Simulation summary

Compound & Symmetry & System & observed & Functional & Remark & Result \\
\hline
HfTiW4 & F-43m & Nb substituting for W, 25% Nb & - & RPBE+SOC & - & average DOS within approximately ±0.4 eV of the Fermi level 0.663 states/eV per atom \\
Ca3VCAs2 & #187 & neutral missing As atom (Va(As)), supercell size: 28 atoms & - & PBE & - & average DOS within approximately ±0.4 eV of the Fermi level 0.604 states/eV per atom; spin polarization near E_F 27.35 %; total spin moment per cell 8.382 μB; largest on-site spin moment 1.659 μB \\
SnGe4 & #44 & - & - & PBE+D3(BJ) & - & enthalpy of formation 0.03 eV per atom \\
TiSSe & - & Br at the Se position (Br(Se)) in a sheet, doped with 14.3% bromine & - & PBE & - & average DOS within approximately ±0.4 eV of the Fermi level 0.304 states/eV per atom \\
LaPd2Ge2 & I4/mmm & (100) surface, 8.7 Å film & - & r2SCAN+rVV10 & doubtful: it includes the strain energy of another functional's geometry & surface formation energy 1.46 J/m² \\
PtNiGeSi & #11 & - & - & PET-OMat-S (machine-learned potential) & - & average volume per atom 14.7 A^3/atom \\
3R-WS2 & R3m & - & volume 17.74 Å³/atom (diffraction) & PBE+D3(BJ) & - & average volume per atom 17.4 A^3/atom \\
YbZrSi2 & #38 & (010) slab, t_film = 4.1 Å & - & MACE-MPA-0 (machine-learned potential) & - & surface formation energy 1.42 J/m² \\